## tetragonal ADA (ammonium dihydrogen arsenate)
AM05 results
lattice constant a: 7.421 Å
lattice constant c: 8.653 Å
lab value: a = 7.7, c = 7.716 Å (KDP type, 298 K)

## cubic perovskite CsCaCl3 (Pm-3m)
optB86b-vdW results
lattice constant a: 5.366 Å
lab value: a = 5.396 Å (perovskite)

## CrSb2 (Pnnm)
GGA-PBEsol results
lattice constant a: 5.960 Å
lattice constant b: 6.792 Å
lattice constant c: 3.244 Å
lab value: a = 6.025, b = 6.871 Å (marcasite, X-ray diffraction, on the paper's own axes)

## ZrSe3 (P21/m)
HSE results
lattice constant a: 5.440 Å
lattice constant b: 3.760 Å
lattice constant c: 9.998 Å
cell angle β: 96.93 degrees
lab value: a = 5.411, b = 3.749, c = 9.44 Å (on the paper's own axes)

## cubic Tl<sub>3</sub>TaS<sub>4</sub> (No. 217)
RPBE results
lattice constant a: 8.085 Å
lab value: a = 7.67 Å (diffraction)

## triclinic Tl<sub>4</sub>Ta<sub>2</sub>S<sub>11</sub> (No. 2)
r2SCAN0 results
lattice constant a: 8.059 Å
lattice constant b: 9.054 Å
lattice constant c: 13.290 Å
cell angle α: 72.08 degrees
cell angle β: 88.88 degrees
cell angle γ: 84.83 degrees

## spinel Yb<sub>2</sub>CdS<sub>4</sub>
vdW-DF2 results
lattice constant a: 11.456 Å
lab value: a = 11.068 Å (spinel)

## orthorhombic KV<sub>2</sub>O<sub>4</sub>(IO<sub>3</sub>)<sub>3</sub> (No. 46)
GGA-PBE results
lattice constant a: 13.893 Å
lattice constant b: 10.637 Å
lattice constant c: 8.249 Å
lab value: a = 14.136, b = 10.201, c = 8.064 Å (293 K, diffraction, on the paper's own axes)

## SrGa2O4 (P21/c)
GGA-PBEsol results
lattice constant a: 8.351 Å
lattice constant b: 8.969 Å
lattice constant c: 10.675 Å
cell angle β: 94.00 degrees

## zabuyelite (lithium carbonate) (No. 15)
HSE results
lattice constant a: 8.287 Å
lattice constant b: 4.962 Å
lattice constant c: 6.262 Å
cell angle β: 114.10 degrees
lab value: a = 8.345, b = 4.975, c = 6.16 Å (4 K, neutron powder diffraction, on the paper's own axes)

## cubic barium (No. 229)
AM05 results
lattice constant a: 4.961 Å
lab value: a = 5.02 Å (bcc)

## Mg3Al2Si3O12 (Ia-3d)
r2SCANh results
lattice constant a: 11.420 Å
lab value: a = 11.454 Å (garnet, synthetic, anhydrous)